First-principles data

| compound | symmetry | system | method | atomic volume [Å³ per atom] | observed |
|---|---|---|---|---|---|
| CrB-type ZrAl | No. 63 | - | DFT-PBEsol | 19 | - |
| MgCdSn2P2As2 | P1 | - | DFT (LDA) | 26 | - |
| tetragonal CeCuOS | No. 129 | - | MACE-MPA-0 (machine-learned potential) | 16 | volume 16.06 Å³/atom (diffraction) |
| double perovskite MgLa2GeO6 | - | +1% uniaxial strain along [11-20] | HSE12+SOC | 12 | - |
| tetragonal Hf2Mo | No. 139 | - | r2SCAN+rVV10 | 20 | - |
| rhombohedral Pt3SO5 | No. 146 | - | rVV10 | 13 | - |
| rhombohedral Na5Ga2 | No. 166 | - | DFT (LDA) | 24 | - |
| tetragonal Al3As2Sb | No. 119 | at 4 GPa | PET-OMAD-S (machine-learned potential) | 23 | - |
| In2Al2NP3 | Pmm2 | +3% uniaxial strain along [010] | DFT-PBEsol | 20 | - |
| tetragonal Mg2ZnO3 | No. 139 | - | AM05 | 10 | - |
| hexagonal ScTe (scandium monotelluride) | No. 194 | - | DFT-PBEsol | 24 | volume 24.71 Å³/atom (293 K, diffraction) |
| rhombohedral CsKBrI | No. 160 | -1% uniaxial strain along [0001] | PET-OMat-S (machine-learned potential) | 48 | - |